Calculated properties

crystal & space group & system & expt. & functional & result \\
\hline
C2 Nb1 Ta1 & Cm, monoclinic & - & - & PET-MAD-S 1.6 (machine-learned potential) & lowest optical phonon at the zone centre (negative if imaginary) 63.53 cm⁻¹ \\
Mg4S2SeTe & R3m & - & - & PET-OMAD-S (machine-learned potential) & lowest optical phonon at the zone centre (negative if imaginary) 30.83 cm⁻¹ \\
Ti3CN2 & P-3m1 & - & - & GFN1-xTB (tight binding) & lowest optical phonon at the zone centre (negative if imaginary) 122.2 cm⁻¹ \\
calcite-type magnesium carbonate & - & - & refractive index = 1.634 (calcite type, geometric mean of ordinary (twice) and extraordinary indices), size of the birefringence = 0.191 (magnesite, at 589 nm) & PBEsol & lowest optical phonon at the zone centre (negative if imaginary) 209.8 cm⁻¹; mean electronic relative permittivity 2.817; long-wavelength refractive index (mean over directions) 1.679; birefringence (extraordinary less ordinary index) -0.193 \\
SnO (tin(II) oxide) & - & two-dimensional (2D) nanosheet & - & PBE+D3(BJ) & lowest optical phonon at the zone centre (negative if imaginary) 94.85 cm⁻¹ \\
In3 P2 Sb1 & I$\bar{4}$m2, tetragonal & at 3 GPa & - & SevenNet-l3i5 (machine-learned potential) & lowest optical phonon at the zone centre (negative if imaginary) 47.32 cm⁻¹ \\
Au1 In3 & Fm$\bar{3}$m, cubic & - & - & PET-OMat-S (machine-learned potential) & lowest optical phonon at the zone centre (negative if imaginary) 13.22 cm⁻¹ \\
Al2PAs & R3m & - & - & PBEsol & lowest optical phonon at the zone centre (negative if imaginary) 85.28 cm⁻¹ \\
VS2 & - & sheet, +2% biaxial strain in its plane & - & SevenNet-l3i5+D3(BJ) (machine-learned potential) & lowest optical phonon at the zone centre (negative if imaginary) 187.6 cm⁻¹ \\
SrSnPCl & R3m & - & - & PBEsol & lowest optical phonon at the zone centre (negative if imaginary) 78.80 cm⁻¹ \\
In4 S1 Se1 Te2 & P3m1, trigonal & - & - & PET-OMAD-S+D3(BJ) (machine-learned potential) & lowest optical phonon at the zone centre (negative if imaginary) 21.83 cm⁻¹ \\
Ge1 Si1 & Cm, monoclinic & - & - & r2SCAN & lowest optical phonon at the zone centre (negative if imaginary) 66.21 cm⁻¹ \\
L10 MgIn & - & +1% biaxial strain in the (110) plane & - & PBE & lowest optical phonon at the zone centre (negative if imaginary) 115.1 cm⁻¹ \\
cubic cadmium difluoride & - & - & electronic permittivity = 2.4, refractive index = 1.562 (at 589 nm) & PBE & lowest optical phonon at the zone centre (negative if imaginary) 196.3 cm⁻¹; mean electronic relative permittivity 2.850; long-wavelength refractive index (mean over directions) 1.688; birefringence (extraordinary less ordinary index) 0.000 \\
Al1 Na1 Si1 & P4/nmm, tetragonal & +1.5% uniaxial strain along [001] & - & PET-MAD-S 1.6 (machine-learned potential) & lowest optical phonon at the zone centre (negative if imaginary) 127.7 cm⁻¹ \\
O4 Si1 Sn1 & Cmmm, orthorhombic & +2.4% biaxial strain in the (001) plane, other dimensions held & - & PET-OMAD-S (machine-learned potential) & lowest optical phonon at the zone centre (negative if imaginary) 167.2 cm⁻¹ \\
Li$_2$SO$_4$ (dilithium sulfate) & Cmcm, orthorhombic & - & Li2SO4 (monoclinic): refractive index = 1.465 (at 589 nm, anisotropic crystal) & PBEsol & lowest optical phonon at the zone centre (negative if imaginary) 113.4 cm⁻¹; mean electronic relative permittivity 2.611; long-wavelength refractive index (mean over directions) 1.616 \\
As2 Ca1 Pd2 & I4/mmm, tetragonal & -3% biaxial strain in the (001) plane & - & PBEsol & lowest optical phonon at the zone centre (negative if imaginary) 69.62 cm⁻¹ \\
hexagonal moly disilicide & - & +1.6% uniaxial strain along [1-100] & - & PBEsol & lowest optical phonon at the zone centre (negative if imaginary) 192.1 cm⁻¹ \\
As1 Cd1 Ge1 N1 & P3m1, trigonal & on the lattice of CdGeNSb & - & PBE & lowest optical phonon at the zone centre (negative if imaginary) 69.21 cm⁻¹ \\
As2 B1 Ga1 & R3m, rhombohedral & on the lattice of GaBP2 & - & PET-OMAD-S (machine-learned potential) & lowest optical phonon at the zone centre (negative if imaginary) 52.86 cm⁻¹ \\
GaP (gallium monophosphide) & - & +2% uniaxial strain along [110], other dimensions held & - & LDA & lowest optical phonon at the zone centre (negative if imaginary) 356.1 cm⁻¹ \\
2H-LiNbS$_2$ & - & -3.6% uniaxial strain along [11-20] & - & PBE & lowest optical phonon at the zone centre (negative if imaginary) 56.07 cm⁻¹ \\
FePtPdNi & R3m & - & - & PET-OMat-S (machine-learned potential) & lowest optical phonon at the zone centre (negative if imaginary) 61.38 cm⁻¹ \\